1. Mg2SSe (P3m1): PBEsol (remark: doubtful: it includes the strain energy of another functional's geometry) formation energy per atom -1.34 eV atom⁻¹
2. RhRu2 (P-3m1): PET-MAD-S 1.6 (machine-learned potential) formation energy per atom 0.06 eV atom⁻¹
3. RuTeSe (P213): PBEsol formation energy per atom -0.41 eV atom⁻¹
4. In3GaSe2TeS (P31m): PBE+D3 (remark: doubtful: it includes the strain energy of another functional's geometry) formation energy per atom -0.50 eV atom⁻¹
5. GeZnSnO4 (Imma): PBEsol formation energy per atom -1.32 eV atom⁻¹
6. Hf3ZrO4S2Te2 (P1): MACE-MPA-0 (machine-learned potential) formation energy per atom -2.30 eV atom⁻¹
7. Ga5Al2As3Sb4 (R3m): PBEsol+D3 formation energy per atom -0.18 eV atom⁻¹
8. NbWO4 (Cmmm): PBEsol formation energy per atom -2.26 eV atom⁻¹
9. Ni2Ga3 (P-3m1): SevenNet-0 (machine-learned potential) formation energy per atom -0.40 eV atom⁻¹
10. Y4Sc2InGaN8 (Cm): PBE (remark: doubtful: it includes the strain energy of another functional's geometry) formation energy per atom -1.22 eV atom⁻¹
11. PdTaNbS6 (Cm), two-dimensional crystal, 1 ML: PBE+D3(BJ) formation energy per atom -0.85 eV atom⁻¹
12. Sn3PtS2Se6, two-dimensional crystal: LDA formation energy per atom -0.35 eV atom⁻¹
13. Ga4SbAs3 (P-43m): MACE-MPA-0+D3(BJ) (machine-learned potential) formation energy per atom -0.25 eV atom⁻¹
14. Li3PS4 (I-42m): PBE+D4 formation energy per atom -1.03 eV atom⁻¹
15. La5YTa2O14 (C2/m): PBEsol formation energy per atom -3.45 eV atom⁻¹
16. SnGe4CSi14 (P1): PBE formation energy per atom 0.10 eV atom⁻¹
17. Mg2CaCl6 (C2/m), two-dimensional crystal, 1 ML: r2SCAN+D3(BJ) formation energy per atom -2.32 eV atom⁻¹
18. Ge2Sb4Se3Te5 (Cm): rev-vdW-DF2 formation energy per atom -0.15 eV atom⁻¹
19. Pd3P2S8 (P-3m1): PET-OMat-S+D3(BJ) (machine-learned potential) formation energy per atom -0.36 eV atom⁻¹
20. CsGaTeS (Cc): PET-OMat-S+D3(BJ) (machine-learned potential) formation energy per atom -0.92 eV atom⁻¹
21. BaSr3Zr2Sn2O12 (I4mm): r2SCAN formation energy per atom -3.01 eV atom⁻¹
22. BaSrZrTiO6 (F-43m): SevenNet-l3i5+D3(BJ) (machine-learned potential) formation energy per atom -3.25 eV atom⁻¹
23. Hf3CoNiSi3 (Cmc21): SevenNet-l3i5 (machine-learned potential) formation energy per atom -0.88 eV atom⁻¹
24. corundum-type In2O3 (R-3c): LAK (remark: doubtful: it includes the strain energy of another functional's geometry) formation energy per atom -2.00 eV atom⁻¹; vs measured: formation enthalpy = -925.92 kJ/mol (α, 298 K)
25. Al4As2PSb (Cm): PET-OMat-S (machine-learned potential) formation energy per atom -0.40 eV atom⁻¹
26. Ge7C (P-43m): PBEsol (remark: doubtful: it includes the strain energy of another functional's geometry) formation energy per atom 0.31 eV atom⁻¹
27. Cu4BiAsP2S4 (Pm): PBEsol formation energy per atom -0.17 eV atom⁻¹
28. InSb3Se3Te3 (Pm): PET-OMat-S+D3(BJ) (machine-learned potential) formation energy per atom -0.24 eV atom⁻¹
29. Ti3GeO8 (C2/m): MACE-MPA-0 (machine-learned potential) formation energy per atom -2.82 eV atom⁻¹
30. CuAl2O4 spinel: SevenNet-0 (machine-learned potential) formation energy per atom -2.32 eV atom⁻¹; vs measured: formation enthalpy = -1824 kJ/mol (powder, DSC of the reaction with CO)
31. SnSiGe (Cm): PET-MAD-S 1.6 (machine-learned potential) formation energy per atom 0.08 eV atom⁻¹
32. Zn8Se2TeS5 (Pm): PBE formation energy per atom -0.72 eV atom⁻¹